Calculated properties

[r2SCAN+rVV10] Ba2NiIrI in P-6m2, no. 187: volumetric mass density = 7.19 g/cm^3, energy above the convex hull of competing phases = -31 meV atom⁻¹, cohesive energy = 4.48 eV/atom, N(E_F) = 0.45 per eV per atom
[DFT (r2SCAN)] NaLiZnO2 in C2/m, no. 12: net magnetic moment μ = 0.0 μB/atom
[r2SCAN+rVV10] InPS4 in I-4, no. 82: enthalpy of formation = -0.5 eV/atom
[DFT (r2SCAN)] NbTcSb in I4/mmm, no. 139: enthalpy of formation = -0.1 eV/atom
[DFT (PBE)] LiRh6BP3 in P-6m2, no. 187: net magnetic moment μ = 0.0 μB/atom
[r2SCAN+rVV10 with independent particles and HSE06's gap] Ag3TeS3I in R3m, no. 160: IPA optical dielectric constant = 7.10, spread of the absorption onset energy E_onset between polarisations = 0.09 eV, theoretical maximum solar cell efficiency for a film 500 nm thick = 19.5 %, absorption coefficient at 589 nm = 1.19 per μm
[the Bethe-Salpeter equation (on r2SCAN's bands)] cubic perovskite caesium calcium chloride, gap: G0W0: Bethe-Salpeter binding energy E_b of the first singlet exciton = 1.348 eV, splitting between the lowest singlet and the lowest bright exciton = 92 meV, splitting between the lowest singlet and the first non-dark singlet = 92 meV, first bright exciton's total oscillator strength = 9.62 per nm³, oscillator strength of the first bright exciton along its strongest polarization direction = 9.6 per nm³
[r2SCAN+rVV10] LiBiOS in P4/nmm, no. 129: computed E_g^dir = 1.11 eV
[DFT (r2SCAN)] PaRu2Ga in Fm-3m, no. 225: enthalpy of formation = -0.5 eV/atom
[DFT (r2SCAN)] Sr2AlSbO6 in R-3: enthalpy of formation = -2.8 eV/atom
[PET-OMat] Th3GeC in Cmcm, no. 63: isochoric thermal pressure coefficient γ_V (ML potential, 300 K) = 2.07 MPa/K
[DFT (r2SCAN)] LiSnN in P63mc, no. 186: average volume per atom = 16 Å3/atom
[r2SCAN+rVV10] CaAu4Cd2 in I4/mmm, no. 139: largest principal plasma frequency = 5.56 eV, difference between the maximum and minimum plasma frequencies = 0.49 eV
[DFT (r2SCAN)] BiO(IO3) in Pca21: net magnetic moment μ = 0.0 μB/atom
[DFT (r2SCAN)] lanthanum orthoborate (LaBO3) in R3m, no. 160: low-frequency dielectric constant = 16 [expt.: LaBO3 (Pnma): static permittivity 12.5 (ceramic, microwave frequency)]
[r2SCAN+rVV10] beta-GaO(OH) in Pmn21: average volume per atom = 8 Å3/atom [expt.: GaO(OH) (Pnma): volume 8.22 Å³/atom (293 K, diffraction)]
[G0W0@r2SCAN (with r2SCAN's spin-orbit coupling added)] ilmenite cadmium metastannate: computed direct QP gap (G₀W₀+SOC) = 3.19 eV, computed difference between the direct and fundamental band gaps (G0W0+SOC) = 0.11 eV
[r2SCAN+rVV10] Tl2SeO3 in P63: net magnetic moment μ = 0.0 μB/atom
[r2SCAN, of the electrons alone, at long wavelengths] Sr2BiVO6 in Cmc21, no. 36: n = 1.908, birefringence magnitude = 0.159
[r2SCAN+rVV10 with independent particles and HSE06's gap] BaTeI in P21/c, no. 14: IPA optical dielectric constant = 8.11, spread of the absorption onset energy E_onset between polarisations = 1.29 eV, theoretical maximum solar cell efficiency for a film 500 nm thick = 19.4 %, absorption coefficient at 589 nm = 39.15 per μm
[hybrid DFT (HSE06)] Lu3GaZr2F20 in C2/c, no. 15: computed band gap E_g = 8.4 eV
[Boltzmann equation in PET-MAD, on a structure that the potential relaxed and DFT didn't] Li2CoAlO4 in R-3m, no. 166, temperature: 300: direction-averaged lattice thermal conductivity at 300 K from the phonon BTE with a machine-learning interatomic potential = 16.89 W m-1 K-1, lattice thermal conductivity along the most conductive direction at 300 K from the Boltzmann transport equation with a machine-learned potential = 22.83 W m-1 K-1, lattice thermal conductivity along the least conductive direction at 300 K (BTE, machine-learned potential) = 5.01 W m-1 K-1, κ_L anisotropy (max/min) at 300 K from the phonon BTE with an ML potential = 4.56, Tr(κ_L)/3 of the isotope-pure crystal at 300 K from the phonon Boltzmann equation with an ML interatomic potential = 17.22 W m-1 K-1, mean frequency-normalised phonon linewidth at 300 K from MLIP-based Boltzmann transport = 1.7 %
[AMSET (r2SCAN's bands fitted to HSE06's, with spin-orbit coupling)] InTiTaO6 in P42nm, no. 102, temperature: 300, bands: hse06, carriers: holes, doping: 19: AMSET-predicted Seebeck coefficient α at n_h = 10¹⁹ cm⁻³ and T = 300 K = 314 uV/K, AMSET-calculated p-type power factor maximized over carrier concentration at 300 K = 8.7 μW/(cm K²), figure of merit zT at 300 K and optimal hole doping, using an assumed value of κ_l = 0.24
[r2SCAN+rVV10] CaRhIr in Imma: net magnetic moment μ = 0.0 μB/atom
[DFT (r2SCAN)] NeIr4P12 in Im-3, no. 204: computed band gap E_g = 0.3 eV
[DFT (r2SCAN)] LiWH4 in I41/amd, no. 141: enthalpy of formation = -0.1 eV/atom
[DFT (PBEsol)] CaTi2N3 in P-3m1, no. 164: resistivity of a square wire of width 8 nm at 300 K = 57.0 μΩ-cm
[PBEsol, at 300 K with vibrations] Ti5ZnBi3 in P63/mcm: PBEsol volume at 300 K including vibrational effects = 18.65 Å3/atom
[DFT (PBEsol)] Sc2AlSi3 in Amm2, no. 38, wavelength: 633, thickness: 10: chroma C* = 4, α_sol (flat surface) = 40 %, light transmittance τ_v of a layer of thickness 10 nm under daylight illumination = 20 %, spectral bandwidth of optical hyperbolicity = 0.00 eV, reflectance contrast between polarisations at 633 nm = 9 points, mean absorption cross section per unit volume of a small sphere in water at wavelengths from 400 to 700 nm = 12.5 μm² per μm³
[hybrid DFT (HSE06)] Tl2Te in Fm-3m: net magnetic moment μ = 0.0 μB/atom
[DFT (r2SCAN)] LiCaAl3N4 in I41/a, no. 88: volumetric mass density = 3.07 g/cm^3, energy above the convex hull of competing phases = 11 meV atom⁻¹, cohesive energy = 5.13 eV/atom
[r2SCAN+rVV10] Rb3GeS3 in C2/m, no. 12: average volume per atom = 31 Å3/atom